Simulation summary

Mo3 Se4 Zn1 [P1] by r2SCAN meta-GGA → mean atomic volume 20.2 Å3/atom
Cl12 Mn3 W2 [C2/m] by r2SCAN+U+rVV10 → mean atomic volume 25.0 Å3/atom
Fe1 Ga1 Mn2 N1 [C2/m] by r2SCAN meta-GGA → mean atomic volume 12.0 Å3/atom
Ag1 Cl2 Cs1 [Cccm] by r2SCAN meta-GGA → mean atomic volume 32.4 Å3/atom; vs observed: Ag1 Cl2 Cs1 (Cmcm): volume = 29.84 Å³/atom (diffraction)
strontium diazenide (SrN₂) [I4/mmm] by DFT (PBE) → mean atomic volume 15.5 Å3/atom
Be3 Cu2 Se4 [P-4m2] by r2SCAN meta-GGA → mean atomic volume 16.8 Å3/atom
iron(III) iodide (FeI₃) [C2/m] by r2SCAN+rVV10 → mean atomic volume 34.7 Å3/atom
K1 Lu1 O7 Ta2 [I-4m2] by HSE06 hybrid DFT → mean atomic volume 13.5 Å3/atom